Sc₂InAlN₄ in Cmmm, no. 65, Cd-for-Sc substitution, 1 out of 8; mBEEF; computed maximum bandgap in the neighbourhood of the Fermi energy 1.602 eV; computed highest occupied to lowest unoccupied eigenvalue gap 0.000 eV
Ga₃Al₃P₄As₂ in Cm, no. 8, Zn-for-Ga substitution (site 3 of 3), 1 out of 9; rVV10; computed maximum bandgap in the neighbourhood of the Fermi energy 1.173 eV; computed highest occupied to lowest unoccupied eigenvalue gap 0.000 eV
ordered MoSe₁.₅Te₀.₅, I-for-Se substitution (site 2 of 3) in a sheet, 1 out of 18; DFT (r2SCAN); computed maximum bandgap in the neighbourhood of the Fermi energy 1.283 eV; computed highest occupied to lowest unoccupied eigenvalue gap 0.000 eV
CaWO4 in P2/c, neutral W vacancy, 24-atom cell; DD-r²SCANH; computed maximum bandgap in the neighbourhood of the Fermi energy 5.421 eV; computed highest occupied to lowest unoccupied eigenvalue gap 5.421 eV
PtS in P42/mmc, Mg substituting for Pt, 25% Mg; hybrid DFT (HSE06); computed maximum bandgap in the neighbourhood of the Fermi energy 1.398 eV; computed highest occupied to lowest unoccupied eigenvalue gap 1.398 eV [experimental value: undoped PtS (P42/mmc): optical gap = 0.8 eV (298 K)]
SrY₂O₄ in Fd-3m, no. 227, Lu-for-Y substitution, 1 out of 8; r²SCANh; computed maximum bandgap in the neighbourhood of the Fermi energy 5.016 eV; computed highest occupied to lowest unoccupied eigenvalue gap 5.016 eV [experimental value: undoped SrY2O4 (Pnma): band gap = 6.1 eV (vacuum-ultraviolet reflectance)]
In₄Al₃As₇ in Imm2, no. 44; hybrid DFT (HSE06); computed maximum bandgap in the neighbourhood of the Fermi energy 1.059 eV; computed highest occupied to lowest unoccupied eigenvalue gap 1.059 eV
AsNbO₄ in Pc, no. 7, neutral vacancy on the O sublattice (site 2 of 4), 24 atoms/cell; hybrid DFT (HSE06); computed maximum bandgap in the neighbourhood of the Fermi energy 1.825 eV; computed highest occupied to lowest unoccupied eigenvalue gap 1.347 eV
ferroelectric LiNbO₃ in R3c, no. 161, Zr-for-Li substitution, 1 out of 8; AK13 (remark: doubtful); computed maximum bandgap in the neighbourhood of the Fermi energy 2.873 eV [experimental value: undoped LiNbO3 (R3c): band gap = 3.97 eV (optical absorption edge)]
Fr₂AgBiCl₆ in Fm-3m, no. 225; hybrid DFT (HSE06); computed maximum bandgap in the neighbourhood of the Fermi energy 2.848 eV; computed highest occupied to lowest unoccupied eigenvalue gap 2.848 eV
Pb3Hf2SnO9 in P3m1, neutral Hf vacancy (site 2 of 2), 30-atom cell; hybrid DFT (HSE06) (remark: doubtful: the moment doesn't fit the electron count, so bands are partly filled on this k-mesh); computed maximum bandgap in the neighbourhood of the Fermi energy 1.886 eV; computed highest occupied to lowest unoccupied eigenvalue gap 0.000 eV; total spin magnetic moment of the cell 2.5 μB; maximum local spin moment 0.748 μB
In₂B₅N₇ in Cm, no. 8; PBE0-1/3; computed maximum bandgap in the neighbourhood of the Fermi energy 3.087 eV; computed highest occupied to lowest unoccupied eigenvalue gap 3.087 eV
Ga₈PAs₆Sb in Cm, no. 8, Ge-for-As substitution (site 4 of 6), 8.33% Ge-doped; hybrid DFT (HSE06); computed maximum bandgap in the neighbourhood of the Fermi energy 0.815 eV; computed highest occupied to lowest unoccupied eigenvalue gap 0.000 eV
In₄Ga₂AlP₇ in R3m, no. 160; hybrid DFT (HSE06); computed maximum bandgap in the neighbourhood of the Fermi energy 1.578 eV; computed highest occupied to lowest unoccupied eigenvalue gap 1.578 eV
CaRuO₄ in I4₁/amd, no. 141, Os-for-Ru substitution, 1 out of 8; SOGGA; computed maximum bandgap in the neighbourhood of the Fermi energy 0.353 eV; computed highest occupied to lowest unoccupied eigenvalue gap 0.353 eV
KInO₂ in R-3m, no. 166; HISS; computed maximum bandgap in the neighbourhood of the Fermi energy 4.621 eV; computed highest occupied to lowest unoccupied eigenvalue gap 4.621 eV
BiSbTe₃ in Pmn2₁, no. 31, Sn-for-Bi substitution (6-fold site), 1 out of 8; BEEF-vdW; computed maximum bandgap in the neighbourhood of the Fermi energy 0.375 eV; computed highest occupied to lowest unoccupied eigenvalue gap 0.000 eV
RbZn2BO3Br2 in R32, neutral B vacancy, 36-atom cell; DFT-PBEsol (remark: doubtful); computed maximum bandgap in the neighbourhood of the Fermi energy 2.599 eV [experimental value: undoped RbZn2BO3Br2 (R32): optical gap = 5.79 eV (UV absorption edge)]
Ga₂AlBN₄ in P-42m, no. 111; hybrid DFT (HSE06); computed maximum bandgap in the neighbourhood of the Fermi energy 4.294 eV; computed highest occupied to lowest unoccupied eigenvalue gap 4.294 eV
SrLa₂RuO₆ in R-3, no. 148; GW (G0W0@r²SCAN) (remark: doubtful); computed maximum bandgap in the neighbourhood of the Fermi energy 1.763 eV
MgTl₂SiTe₄ in I-42m, no. 121, neutral vacancy on the Si sublattice, 32 atoms/cell; TM; computed maximum bandgap in the neighbourhood of the Fermi energy 0.532 eV; computed highest occupied to lowest unoccupied eigenvalue gap 0.532 eV
Li₃RuO₄ in P2/c, no. 13; evGW0@r²SCAN; computed maximum bandgap in the neighbourhood of the Fermi energy 2.923 eV; computed highest occupied to lowest unoccupied eigenvalue gap 2.923 eV
cubic antiperovskite Ca₃GeO, Zr-for-Ca substitution, 1 out of 21; hybrid DFT (HSE06); computed maximum bandgap in the neighbourhood of the Fermi energy 0.227 eV; computed highest occupied to lowest unoccupied eigenvalue gap 0.227 eV; total spin magnetic moment of the cell 2 μB; maximum local spin moment 0.858 μB [experimental value: undoped Ca3GeO (Imma): band gap = 0.8 eV (powder, diffuse reflectance)]
AlPSe3 in C2/m, neutral Se-on-P antisite, 30-atom cell; r²SCAN+D3(BJ) (remark: doubtful); computed maximum bandgap in the neighbourhood of the Fermi energy 0.564 eV; computed highest occupied to lowest unoccupied eigenvalue gap 0.314 eV